We ran MACE-MPA-0 (machine-learned potential) on AgLa2Si (Fm-3m) (remark: without LO-TO splitting) and found that its maximum zone-center phonon frequency (no LO-TO splitting) is 162 cm^-1.
We ran rigid-ion Morse (force field) on CaAl2O4 (P21/m) and found that its volume per atom is 10.2 Å³ per atom. Experimentally, CaAl2O4 (P21/c) has a volume of 12.73 Å³/atom (diffraction).
We ran MACE-MPA-0 (machine-learned potential) on Ba3CdO4 (Cmmm) (remark: without LO-TO splitting) and found that its maximum zone-center phonon frequency (no LO-TO splitting) is 401 cm^-1.
When GeSi9Sn2 (P3m1) is calculated with DFT-LDA (remark: without LO-TO splitting), the maximum zone-center phonon frequency (no LO-TO splitting) is 480 cm^-1.
When MnCd3O4 (Pmmm) (on the lattice of MgCd3O4) is calculated with DFT-LDA, the magnetization M is 0.61 Bohr magnetons per atom.
We ran HSE06 hybrid DFT on Ge2O8TiZr (C222) and found that its calculated energy gap is 4.43 eV.
We ran vdW-DF3-opt2 on Nb3Se2Ta (P4mm) (-1.5% biaxial strain in the (001) plane) and found that its calculated energy gap is 0.00 eV.
We ran vdW-DF3-opt2 on In2SSe5Y2 (Cm) and found that its volume per atom is 28.0 Å³ per atom.
When molybdenum triboride (R-3m) (+0.8% biaxial strain in the (0001) plane) is calculated with r2SCAN meta-GGA, the unit-cell parameter a is 5.248 Å, the lattice parameter c is 9.297 Å, the crystallographic density D_x is 5.769 g/cc, the average nearest-neighbor distance ⟨d_NN⟩ is 1.883 Å, the shortest B nearest-neighbour distance is 1.733 Å and the longest B–X distance (X = first-shell neighbor) is 1.757 Å.
When Lu2P2PdPt (Cm) is calculated with r2SCAN meta-GGA, the DOS within ~0.4 eV of E_F is 0.340 states/eV per atom, the highest phonon frequency at q = 0 for the cell used in the calculation is 380.8 cm^-1 and the mixing energy relative to LuPtP and LuPdP in the P-6m2 structure is 0.251 meV per atom.
We ran DFT (PBEsol) on Al2S2Se (Imm2) and found that its calculated E_g^dir is 1.070 eV.
When In3P2As (Imm2) is calculated with MS0, the direction-averaged hole mass m_h (harmonic mean) is 0.118 m₀.
We ran PET-OMAD-S (machine-learned potential) on C6HfSi5 (R3) and found that its Hill shear modulus is 122.0 GPa, its Hill-averaged Young's modulus is 302.7 GPa, its single-crystal elastic constant C11 is 371.8 GPa, its single-crystal elastic constant C12 is 147.7 GPa, its single-crystal elastic constant C13 is 92.89 GPa and its single-crystal elastic constant C33 is 346.1 GPa.
When orthorhombic perovskite magnesium titanate (Pnma) is calculated with r²SCAN+rVV10, the volume per atom is 9.8 Å³ per atom. Experimentally, MgTiO3 (R-3) has a volume of 10.25 Å³/atom (diffraction).
When CGe8Si (Imm2) (-2.4% biaxial strain in the (001) plane) is calculated with DFT (PBEsol), the DOS within ~0.2 eV of E_F is 0.112 states/eV per atom, the strain energy per atom is 11.30 meV per atom and the ⟨σ_∥⟩ (tension positive) is -3.863 GPa.
We ran HSE06 hybrid DFT on MgZn4Se3Te2 (Cm) (+2% biaxial strain in the (001) plane, other dimensions held) and found that its calculated energy gap is 2.08 eV.
We ran DFT (PBEsol) on Zr2Pt2SnSi (R3m) and found that its θ_D from elastic constants is 320.1 K.
When Al3Au6Nb2Ta (Cmmm) is calculated with PET-OMAD-S (machine-learned potential), the volume per atom is 16.3 Å³ per atom.
We ran DFT-LDA on CaGaTiZn (F-43m) (on the lattice of CaScZnGa) and found that its magnetization M is 0.10 Bohr magnetons per atom.
We ran r2SCAN meta-GGA on NiRuTa2 (P4/mmm) (remark: without LO-TO splitting) and found that its maximum zone-center phonon frequency (no LO-TO splitting) is 225 cm^-1.
We ran DFT (PBEsol) on GeKP (R3m) and found that its single-crystal elastic constant C13 is 15.68 GPa, its single-crystal elastic constant C33 is 72.07 GPa, its single-crystal elastic constant C44 is 21.84 GPa, its Poisson's ratio (Hill) is 0.221, its longitudinal wave speed c_L in a polycrystal is 4.853 km/s and its polycrystalline transverse sound velocity is 2.903 km/s.
When AlMg2NaS4 (I-42m) is calculated with DFT-LDA, the electron effective mass is 0.26 m₀.
When Ti2RhPtZn2 (P-6m2) is calculated with PET-OMat-S (machine-learned potential), the Hill shear modulus is 35.98 GPa, the Hill-averaged Young's modulus is 100.0 GPa, the single-crystal elastic constant C11 is 245.6 GPa, the single-crystal elastic constant C12 is 151.2 GPa, the single-crystal elastic constant C13 is 88.54 GPa and the single-crystal elastic constant C33 is 228.2 GPa.
When GaGdIr3Y (R3m) (at 12 GPa) is calculated with PET-OMat-S (machine-learned potential), the lowest ω_opt(Γ) (< 0 if imaginary) is 57.48 cm^-1.